formula  space group  case  experiment  method  remark  result
cubic O2Si  Pm-3m  Se-on-Si substitution (Se_Si)  -  r2SCAN, against HSE06's band edges  -  donor level below the CBM 6.31 eV; acceptor ionization energy ΔEA from the valence band edge 5.93 eV; deepest defect transition level, from the nearer of the VBM and CBM 1.44 eV
tetragonal CeGe4Mn2O12  P4/nbm  F interstitial defect (F_i)  -  r2SCAN+U  may include the filling of a band  F binding energy (one added atom) 1.83 eV
tetragonal BeCd4Te5  I-4  -  -  vdW-DF3-opt2  -  mass per unit volume 5.71 g/cc; energy relative to competing phases 11 meV atom⁻¹
monoclinic HfO2  P2_1/c  -  -  hybrid DFT (HSE06)  -  total magnetic moment per atom 0.0 μB per atom
Ni3B  Pnma  -  -  r2SCAN+rVV10  -  total magnetic moment per atom 0.0 μB per atom
cubic O3SrTi  Pm-3m  Zn interstitial defect (Zn_i)  -  the study of a defect (r2SCAN, against HSE06's band edges)  -  defect formation energy at mid-gap under the most favorable growth conditions 2.12 eV; interstitial formation energy at mid-gap (elemental reference) 2.12 eV
triclinic Ba3O6Sb2  P-1  (001) slab  -  DFT (r2SCAN)  -  cation-site H2O adsorption energy -0.65 eV; cation-site CO adsorption energy -0.17 eV; ΔΔE_ads(CO − H2O) at a metal/metalloid ion site 0.48 eV
orthorhombic Ba3MoN4  Pbca  neutral vacancy on the N sublattice (V_N)  -  DFT (r2SCAN)  -  total magnetic moment difference (cell with one vacancy minus perfect cell) 1 Bohr magnetons
tetragonal Co8CuNi23  P4/mmm  -  -  DFT (r2SCAN)  -  mass per unit volume 9.15 g/cc; energy relative to competing phases 38 meV atom⁻¹; cohesive energy 4.62 eV per atom; total density of states (TDOS) at EF 1.18 per eV per atom
monoclinic BBaS3  P2_1/c  (10-1) slab  -  r2SCAN+rVV10  -  γ_surf 0.5 J m⁻²
triclinic NiO18V11  P1  -  -  hybrid DFT (HSE06)  -  total magnetic moment per atom 0.1 μB per atom
monoclinic Bi8Ga15P8Ru  C2  (100) slab  -  r2SCAN+rVV10  -  γ_surf 0.8 J m⁻²
monoclinic CdLiNaO2  C2/m  -  -  DFT (r2SCAN)  -  shear modulus of elasticity 26 GPa; Young's modulus 70 GPa
LuRuO4  P21/c  -  -  DFT (r2SCAN)  -  bulk modulus B0 193 GPa
tetragonal CuRbSn3  I4mm  (001) slab  -  RPBE  relaxed again to a volume 9% larger than its try's  DFT (RPBE) adsorption energy for O* 0.56 eV; RPBE Ead(CO) -0.63 eV; RPBE adsorption energy difference ΔE_O − ΔE_CO 1.19 eV
cubic AlN16Ti15  Im-3m  -  -  DFT (r2SCAN)  -  bulk modulus B0 295 GPa
orthorhombic CuRh2Zn3  Cmmm  (131) slab  -  r2SCAN+rVV10  -  E_vac − EF 4.7 eV
tetragonal AlN2Ti  P4/mmm  -  -  DFT (r2SCAN)  -  Wulff shape elongation 1.01; flatness of the equilibrium crystal shape 1; percentage of total facet area from the dominant form in the equilibrium morphology 60 %; Wulff-averaged surface energy 1.50 J m⁻²; E_f of a 5 nm nanoparticle -1.403 eV per atom; Wulff crystal sphericity 0.86
La4Ni3Rh  Pmm2  interstitial He  -  DFT (r2SCAN)  -  He binding energy (one added atom) -1.13 eV; ΔV_rel(He_i) 8.1 Å³; Δμ_tot of the cell upon incorporation of a single He atom 0.00 Bohr magnetons
monoclinic CdCu2S3SeSn  Cm  N interstitial defect (N_i)  -  the study of a defect (r2SCAN, against HSE06's band edges)  -  defect formation energy at mid-gap under the most favorable growth conditions 3.83 eV; interstitial formation energy at mid-gap (elemental reference) 2.80 eV
rhombohedral MgN2Ti  R32  neutral vacancy on the N sublattice (V_N)  -  DFT (r2SCAN)  -  total magnetic moment difference (cell with one vacancy minus perfect cell) 0.00 Bohr magnetons
triclinic AlGa2InO6  P-1  -  -  hybrid DFT (HSE06)  -  calculated lowest direct bandgap 4.13 eV
orthorhombic AlNd3Se6  Cmc2_1  -  -  hybrid DFT (HSE06)  4f levels left out  calculated lowest direct bandgap 2.55 eV
chalcopyrite AgAlS2  I-42d  -  volume = 20.80 Å³/atom (diffraction)  DFT (r2SCAN)  -  V/N 21 Å³ per atom
triclinic GeO9V3  P-1  -  -  r2SCAN+U  the magnetic order is undecided  maximum local moment m_max 0.67 Bohr magnetons; μ_0M_s 0.07 T; energy by which FM order is favored over the best competing order 0.0 meV per magnetic atom
Mn3In2Cl8  R-3m  -  -  r2SCAN+U+rVV10  -  E_form -1.4 eV per atom
rhombohedral Bi2MgO6Sn  R3  -  -  hybrid DFT (HSE06)  -  calculated lowest direct bandgap 4.48 eV
chalcopyrite MgSb2Sn  -  -  -  HSE06 with spin-orbit coupling  -  ΔEg (smallest vertical gap minus band gap, HSE06 with SOC) 0.00 eV; decrease in the HSE06 bandgap on including SOC 0.22 eV
hexagonal Bi2TeZr3  P6_3/mmc  -  -  r2SCAN+rVV10  -  mass per unit volume 8.68 g/cc; energy relative to competing phases 125 meV atom⁻¹; cohesive energy 4.83 eV per atom; total density of states (TDOS) at EF 0.69 per eV per atom
body-centered tetragonal Sn  I4/mmm  (001) slab  Sn (I41/amd): mean surface energy = 0.685 J/m² (at the melting point)  DFT (r2SCAN)  -  γ_surf 0.1 J m⁻²
La3HfBi5  P63/mcm  -  -  r2SCAN+rVV10  -  mass per unit volume 10.04 g/cc; energy relative to competing phases -50 meV atom⁻¹; cohesive energy 4.56 eV per atom; total density of states (TDOS) at EF 0.34 per eV per atom
Ca3Mg2Au2P4  P-3m1  -  -  hybrid DFT (HSE06)  -  total magnetic moment per atom 0.0 μB per atom